Calculated properties

Within r2SCAN-L, ScGa3Al2 (No. 164) (on the lattice of YGa3Al2) is found to have a calculated band-gap energy of 0.0 eV.
Ag3AlGa2Se6 (No. 157) was studied in r2SCAN, where its cell volume per atom equals 22 Å³/atom.
In experiments on unstrained GaSe (P63/mmc), the smallest direct gap is 1.97 eV (powder, diffuse reflectance). GaSe (P63/mmc) (on the lattice of GaS) was studied in evGW0@r2SCAN, where its calculated smallest valence-to-conduction band gap at the same k-point equals 3.145 eV.
Within PBEsol, CsIO3 (No. 31) (remark: doubtful) is found to have a threshold energy for strong absorption (10 per micrometer) of 3.384 eV, a reflectance R at λ = 589 nm of 14.25 % and an extinction coefficient k at 193 nm of 0.606.
Rb2Li2ZrTe4 (No. 21) was studied in B1WC, where its calculated band-gap energy equals 2.5 eV.
Experimentally, Be3N2 (Ia-3) has a band gap of 3.8 eV (film, ellipsometry). β-Be3N2 (+2.4% biaxial strain in the (0001) plane) was studied in r2SCAN, where its calculated band-gap energy equals 4.1 eV.
Within LDA, Cs4ZnSb2 (No. 166) is found to have a calculated smallest valence-to-conduction band gap at the same k-point of 1.216 eV.
Si4CGe3 (No. 38) (at 6 GPa) was studied in PBEsol, where its density of states within about 0.2 eV of the Fermi energy equals 0.093 states/eV per atom.
PbSiCSn (No. 156) was studied in PBEsol, where its cell volume per atom equals 22 Å³/atom.
NbCu5 (No. 65) was studied in r2SCAN, where its density of states within about 0.2 eV of the Fermi energy equals 0.370 states/eV per atom.
Within r2SCAN+SOC, HfPd2 (Fmmm) is found to have a cell volume per atom of 17 Å³/atom.
Within PBEsol, GaNbO4 (No. 12) is found to have a low-frequency dielectric constant of 16.
Within HSE06, YLuCu2Te4 (P2/m) is found to have a heat of formation of -1.1 eV atom⁻¹.
Within r2SCAN, Rb3AgI2 (Immm) (remark: without LO-TO splitting) is found to have a highest phonon wavenumber at q = 0 (without LO–TO splitting) of 80 cm⁻¹.
Within AM05, NiAu2CuSn2 (No. 71) (+2.25% uniaxial strain along [001], other dimensions held) is found to have a density of states within about 0.2 eV of the Fermi energy of 0.447 states/eV per atom.
Experimentally, unstrained GeO2 (rutile, P42/mnm) has a band gap of 4.6 eV (single crystal, spectroscopic ellipsometry). α-PbO2-type GeO2 (+3.6% shear strain between [001] and [010]) was studied in DD-r2SCANH, where its calculated band-gap energy equals 5.3 eV.